First-principles data

| compound | symmetry | system | theory | remark | result | lab value |
|---|---|---|---|---|---|---|
| MgHfIrAl | F-43m | - | hybrid DFT (HSE06) | without LO-TO splitting | highest Γ-point phonon frequency 344 cm⁻¹ | - |
| ZnInAsSe | R3m | - | PET-OMat-S (machine-learned potential) | without LO-TO splitting | highest Γ-point phonon frequency 219 cm⁻¹ | - |
| SiP | R-3m | +1% biaxial strain in the (0001) plane | sX-LDA | - | theoretical energy band gap 0.57 eV | unstrained SiP (Cmc21): band gap = 1.71 eV |
| MgCu₂Ga | P4/mmm, #123 | - | DFT-PBEsol | - | formation enthalpy -0.11 eV atom⁻¹ | - |
| SrAgLaIn | P4mm, #99 | - | DFT (r2SCAN) | - | formation enthalpy -0.42 eV atom⁻¹ | - |
| LaTaN₂Te | P4mm, #99 | - | PET-OMat-S (machine-learned potential) | - | single-crystal elastic constant C44 24.49 GPa; Poisson's ratio (Voigt–Reuss–Hill average) 0.319; longitudinal sound velocity v_l (polycrystalline) 4.661 km/s; transverse acoustic velocity v_T in polycrystalline form 2.404 km/s; Debye characteristic temperature from elastic data 290.8 K | - |
| Mg₄Pt₃AuGa₂ | C2, #5 | +3% biaxial strain in the (001) plane, other dimensions held | PET-OMAD-S (machine-learned potential) | - | E_strain 21.27 meV/atom; mean in-plane stress (negative in compression) 6.006 GPa | - |
| Cs₂Na₂OI₂ | I4/mmm, #139 | - | r2SCAN+D3(BJ) | - | total (electronic + ionic) dielectric constant 10.6 | - |
| Zr2Ag3 | I4/mmm | - | DFT (r2SCAN) | - | DOS near E_F (about ±0.2 eV) 0.994 states/eV per atom; ħω_p (directional average) 3.029 eV; basal-plane Drude plasma energy ħω_p 3.270 eV; ħω_p,c 2.480 eV; ρ × λ (directional average) 14.63 10⁻¹⁶ Ω m²; (ρλ)_ab 12.27 10⁻¹⁶ Ω m² | - |
| In3Al2PSb4 | R3m | +3% biaxial strain in the (0001) plane | DFT-PBEsol | - | frequency of the lowest Γ-point optical mode (negative values denote imaginary frequencies) 27.32 cm⁻¹ | - |
| LiAgIn₂S₄ | I4̄, #82 | - | r2SCAN+D3(BJ)-ATM | - | cell volume per atom 23.4 Å^3/atom | - |
| Si₄Ge₂SnC | Cm, #8 | - | DFT-PBEsol | - | cell volume per atom 19.7 Å^3/atom | - |